Simulation summary

| Formula | Space group | System | Method | V/N [Å³/atom] | experimental value |
|---|---|---|---|---|---|
| InGaAlAs3 (indium gallium aluminum arsenide) | P3m1, trigonal | - | r2SCAN+D3(BJ) | 24.3 | - |
| Cs2ClBr | Fm-3m | - | WC | 35.6 | - |
| intermetallic LiRh | P-6m2, hexagonal | - | SevenNet-l3i5 (machine-learned potential) | 13.6 | - |
| Mg2Zn3O5 (magnesium zinc oxide) | I-4m2, tetragonal | at 3 GPa | DFT (PBE) | 12.0 | - |
| intermetallic MnFePd3Ni3 | P-4m2, tetragonal | biaxially strained by +1% in the (001) plane | DFT (PBEsol) | 12.6 | - |
| MgCl2 (magnesium chloride) | P4_2/mnm, tetragonal | biaxially strained by +2% in the (001) plane | DFT (PBE) | 23.1 | unstrained MgCl2 (P-3m1): volume 22.68 Å³/atom (diffraction) |
| NaInSe2 (sodium indium selenide) | R-3m, rhombohedral | uniaxial [1-100] strain of -1.2% | revPBE+D3(BJ) | 23.5 | unstrained NaInSe2 (R-3m): volume 23.79 Å³/atom (diffraction) |
| ThNi5 | P6/mmm | - | DFT (PBEsol) | 13.5 | volume 14.02 Å³/atom (diffraction) |
| Ti3NbC4 (titanium niobium carbide) | P-43m, cubic | uniaxial [110] strain of -1% | DFT (LDA) | 12.8 | - |
| Al4AsP2Sb | P-42m, tetragonal | - | DFT (PBEsol) | 23.1 | - |
| intermetallic PdSn | Pnma, orthorhombic | - | PET-OMat-S (machine-learned potential) | 19.9 | volume 18.74 Å³/atom (diffraction) |
| Ca2ZrPbO6 (calcium zirconium lead oxide) | Fm-3m, cubic | - | MACE-MPA-0 (machine-learned potential) | 14.9 | - |